{"compound": "orthorhombic PtSi(100)", "system": "13.9 Å thin film", "method": "DFT (PBEsol)", "work function φ [eV]": 5.06, "experimental value": "PtSi (Pnma): work function = 5.4 eV (approximate mid-value of reported values)"}
{"compound": "ordered As2Se0.5S2.5", "system": "two-dimensional (2D) nanosheet", "method": "WC", "remark": "doubtful: it includes the strain energy of another functional's geometry", "heat of formation [eV/atom]": -0.08}
{"compound": "orthorhombic ordered CuIn0.5Ga0.5O2", "space_group": "Pmma", "system": "mercury substituting for gallium, substituted fraction x = 1/4", "method": "r²SCAN+rVV10", "total magnetic moment per cell [μ_B]": 1, "largest on-site spin moment [μ_B]": 0.115}
{"compound": "keatite (SiO2)", "space_group": "P4_32_12", "method": "PBE0@PBE", "calculated minimum direct band gap [eV]": 8.322, "experimental value": "SiO2 (P42/mnm): optical gap = 8.75 eV (single crystal, 290 K, optical absorption threshold)"}